Calculated properties

CdHgI4 (P-4m2) was studied in PET-MAD-S 1.6+D3(BJ) (machine-learned potential), where its GH equals 5.53 GPa, its VRH Young's modulus equals 14.63 GPa, its stiffness matrix element C11 equals 28.95 GPa, its stiffness matrix element C12 equals 5.41 GPa, its stiffness matrix element C13 equals 10.89 GPa and its stiffness matrix element C33 equals 14.85 GPa. orthorhombic Mo2NbTa (Pmmm) was studied in PET-OMat-S (machine-learned potential), where its GH equals 59.03 GPa, its VRH Young's modulus equals 162.3 GPa, its Hill-averaged Poisson ratio equals 0.375, its longitudinal wave velocity of the polycrystalline aggregate equals 5.079 km s⁻¹, its polycrystalline transverse sound velocity equals 2.272 km s⁻¹ and its θD^el equals 297.3 K. As measured, B6Y (Pm-3m) has a Young's modulus of 383 GPa. Within MACE-MPA-0 (machine-learned potential), cubic B6Y (Pm-3m) is found to have a GH of 50.34 GPa, a VRH Young's modulus of 137.3 GPa, a stiffness matrix element C11 of 369.3 GPa, a stiffness matrix element C12 of 67.36 GPa and a stiffness matrix element C44 of 18.84 GPa. monoclinic MoSi6TaTi (P2) was studied in SevenNet-l3i5 (machine-learned potential), where its GH equals 64.18 GPa, its VRH Young's modulus equals 171.7 GPa, its Hill-averaged Poisson ratio equals 0.337, its longitudinal wave velocity of the polycrystalline aggregate equals 6.372 km s⁻¹, its polycrystalline transverse sound velocity equals 3.158 km s⁻¹ and its θD^el equals 436.4 K. Within PET-OMat-S (machine-learned potential), cubic IrZn (Pm-3m) is found to have a GH of 84.40 GPa, a VRH Young's modulus of 222.6 GPa, a stiffness matrix element C11 of 274.9 GPa, a stiffness matrix element C12 of 169.1 GPa, a stiffness matrix element C44 of 115.4 GPa and a Hill-averaged Poisson ratio of 0.319. Within PET-OMat-S (machine-learned potential), Hf6CoNi3Si6 (Cm) is found to have a GH of 84.57 GPa, a VRH Young's modulus of 216.9 GPa, a Hill-averaged Poisson ratio of 0.282, a longitudinal wave velocity of the polycrystalline aggregate of 5.271 km s⁻¹, a polycrystalline transverse sound velocity of 2.902 km s⁻¹ and a θD^el of 388.4 K. Within MEAM (force field), tetragonal Co2Cr (I4/mmm) is found to have a GH of 58.84 GPa, a VRH Young's modulus of 160.3 GPa, a Hill-averaged Poisson ratio of 0.362, a longitudinal wave velocity of the polycrystalline aggregate of 5.699 km s⁻¹, a polycrystalline transverse sound velocity of 2.649 km s⁻¹ and a θD^el of 396.8 K. rhombohedral B6Ba2O12Zn (R-3) was studied in SevenNet-0 (machine-learned potential), where its GH equals 24.18 GPa, its VRH Young's modulus equals 63.60 GPa, its stiffness matrix element C11 equals 144.7 GPa, its stiffness matrix element C12 equals 48.61 GPa, its stiffness matrix element C13 equals 28.04 GPa and its stiffness matrix element C33 equals 64.85 GPa. Within PET-OMat-S (machine-learned potential), tetragonal Mo4Ni3Pt (P4/mmm) is found to have a GH of 95.95 GPa, a VRH Young's modulus of 252.3 GPa, a stiffness matrix element C11 of 291.6 GPa, a stiffness matrix element C12 of 208.4 GPa, a stiffness matrix element C13 of 188.1 GPa and a stiffness matrix element C33 of 290.6 GPa. C5Si7 (Cm) was studied in PET-OMat-S (machine-learned potential), where its GH equals 49.07 GPa, its VRH Young's modulus equals 127.6 GPa, its Hill-averaged Poisson ratio equals 0.300, its longitudinal wave velocity of the polycrystalline aggregate equals 7.843 km s⁻¹, its polycrystalline transverse sound velocity equals 4.190 km s⁻¹ and its θD^el equals 597.1 K. Within PET-OMat-S (machine-learned potential), trigonal C4Ge2Si5Sn (P3m1) is found to have a GH of 56.83 GPa, a VRH Young's modulus of 147.4 GPa, a stiffness matrix element C11 of 187.3 GPa, a stiffness matrix element C12 of 66.76 GPa, a stiffness matrix element C13 of 82.95 GPa and a stiffness matrix element C33 of 271.1 GPa. Within r²SCAN, half-Heusler NiSbSc is found to have a GH of 73.26 GPa, a VRH Young's modulus of 180.3 GPa, a stiffness matrix element C11 of 215.4 GPa, a stiffness matrix element C12 of 59.75 GPa and a stiffness matrix element C44 of 70.35 GPa. tetragonal Ba4CdO5 (I4/mmm) was studied in SevenNet-0 (machine-learned potential), where its GH equals 28.89 GPa, its VRH Young's modulus equals 73.63 GPa, its stiffness matrix element C11 equals 96.08 GPa, its stiffness matrix element C12 equals 41.67 GPa, its stiffness matrix element C13 equals 32.12 GPa and its stiffness matrix element C33 equals 87.62 GPa. FeCoPd (Imm2) was studied in EAM (force field), where its GH equals 50.32 GPa, its VRH Young's modulus equals 137.6 GPa, its Hill-averaged Poisson ratio equals 0.367, its longitudinal wave velocity of the polycrystalline aggregate equals 4.976 km s⁻¹, its polycrystalline transverse sound velocity equals 2.281 km s⁻¹ and its θD^el equals 328.4 K. WSSe (P-3m1) was studied in GFN1-xTB (tight binding), where its GH equals 38.44 GPa, its VRH Young's modulus equals 94.75 GPa, its stiffness matrix element C11 equals 194.0 GPa, its stiffness matrix element C12 equals 29.73 GPa and its stiffness matrix element C13 equals 13.51 GPa. Within MACE-MPA-0 (machine-learned potential), LaAuIn (P-62m) is found to have a GH of 28.07 GPa, a VRH Young's modulus of 73.63 GPa, a stiffness matrix element C11 of 94.64 GPa, a stiffness matrix element C12 of 38.16 GPa, a stiffness matrix element C13 of 57.93 GPa and a stiffness matrix element C33 of 92.08 GPa. Experimentally, Hg (solid, R-3m) has a Young's modulus of 27.4 GPa (83 K). Within PET-MAD-S 1.6 (machine-learned potential), beta-Hg (I4/mmm) (remark: doubtful: it relaxed to a cell whose proportions differ from the given one's by over 8%) is found to have a GH of 2.57 GPa, a VRH Young's modulus of 7.40 GPa, a stiffness matrix element C11 of 22.04 GPa, a stiffness matrix element C12 of 19.72 GPa, a stiffness matrix element C13 of 19.59 GPa and a stiffness matrix element C33 of 22.15 GPa. Within PET-OMAD-S (machine-learned potential), monoclinic Al3Ga3In2N8 (Pm) is found to have a GH of 85.68 GPa and a VRH Young's modulus of 220.3 GPa. Within SevenNet-0 (machine-learned potential), tetragonal Cu2FP (P-4m2) is found to have a GH of 16.73 GPa, a VRH Young's modulus of 47.40 GPa, a stiffness matrix element C11 of 115.3 GPa, a stiffness matrix element C12 of 50.48 GPa, a stiffness matrix element C13 of 98.69 GPa and a stiffness matrix element C33 of 252.5 GPa. trigonal HgSeTeZn (P3m1) was studied in Stillinger-Weber (force field), where its GH equals 19.09 GPa, its VRH Young's modulus equals 51.36 GPa, its stiffness matrix element C11 equals 75.92 GPa, its stiffness matrix element C12 equals 42.68 GPa, its stiffness matrix element C13 equals 42.45 GPa and its stiffness matrix element C33 equals 94.35 GPa. Within PET-OMat-S (machine-learned potential), rhombohedral SeSn2Te (R-3m) (cell parameters taken from Pb2SeTe) is found to have a GH of 17.41 GPa, a VRH Young's modulus of 44.07 GPa, a stiffness matrix element C11 of 53.41 GPa, a stiffness matrix element C12 of 15.75 GPa, a stiffness matrix element C13 of 24.70 GPa and a stiffness matrix element C33 of 44.96 GPa. Within Stillinger-Weber (force field), trigonal CdS2TeZn2 (P3m1) is found to have a GH of 33.75 GPa, a VRH Young's modulus of 89.82 GPa, a stiffness matrix element C11 of 154.2 GPa, a stiffness matrix element C12 of 74.15 GPa, a stiffness matrix element C13 of 57.28 GPa and a stiffness matrix element C33 of 120.3 GPa. Experiment gives GaSb (F-43m) a shear modulus of 34.2 GPa (isotropic average of measured elastic constants), a Young's modulus of 76 GPa (sphalerite), a C11 of 88.34 GPa (cubic), a C12 of 40.4 GPa (cubic, 298 K), a C44 of 43.2 GPa (300 K) and a Poisson's ratio of 0.3 (sphalerite). Within GGA-PBEsol, GaSb is found to have a GH of 30.79 GPa, a VRH Young's modulus of 77.10 GPa, a stiffness matrix element C11 of 81.11 GPa, a stiffness matrix element C12 of 37.22 GPa, a stiffness matrix element C44 of 38.62 GPa and a Hill-averaged Poisson ratio of 0.252. trigonal MgS3Zn2 (P3m1) was studied in r²SCAN, where its GH equals 28.90 GPa, its VRH Young's modulus equals 76.36 GPa, its stiffness matrix element C11 equals 118.7 GPa, its stiffness matrix element C12 equals 50.61 GPa and its stiffness matrix element C13 equals 42.80 GPa.